First-principles data

crystal, symmetry, system, functional, calculated smallest valence-to-conduction band gap at the same k-point [eV], observed
orthorhombic Ta2O5, "Pmmn, orthorhombic", -, mBJ, 4.083, "Ta2O5 (Amm2): band gap 4.0 eV (powder, diffuse reflectance)"
tetragonal CdSnO2, "P4mm, tetragonal", lattice fixed to that of SnZnO2, PBE+D3(BJ), 0.968, -
tetragonal TaAlSr2O6, "P4/mmm, tetragonal", ε_biax = -1% in the (001) plane, RPBE, 1.741, -
tetragonal ZnSr2N2, "I4/mmm, tetragonal", -, DFT (LDA), 0.777, -
rhombohedral ZnPbSeTe, "R3m, rhombohedral", -, DFT (LDA), 1.321, -
PbF2, Fm-3m, -, RPBE, 4.677, band gap 5.0 eV (cubic)
tetragonal LiBPbO4, "I-4, tetragonal", -, HSEsol, 3.175, -
monoclinic HfO2, "P21/c, monoclinic", -, hybrid DFT (HSE06), 5.716, "smallest direct gap 5.61 eV (monoclinic, powder, 300 K, diffuse reflectance)"